First-principles data

## LaPd2Si2 (I4/mmm, tetragonal)
r2SCAN results
average volume per atom: 18.3 A^3/atom

## Mn2MoO6 (P312)
r²SCAN+U results
average volume per atom: 10.9 A^3/atom

## CsTaCl6 (F-43m)
rev-vdW-DF2 results
average volume per atom: 32.7 A^3/atom

## CaZn2As2 (P-3m1, trigonal)
r2SCAN results
average volume per atom: 20.8 A^3/atom
experimental value: volume = 21.03 Å³/atom (diffraction)

## Ta3O7F (Cmm2)
r2SCAN results
average volume per atom: 12.1 A^3/atom

## LiNiFeV2O8 (P1, triclinic)
r²SCAN+U results
average volume per atom: 11.2 A^3/atom

## Ta3Mo2Ni2C3 (I4/mmm, tetragonal)
r2SCAN results
average volume per atom: 12.1 A^3/atom

## Mg7Pd (C2/m, monoclinic)
r2SCAN results
average volume per atom: 20.3 A^3/atom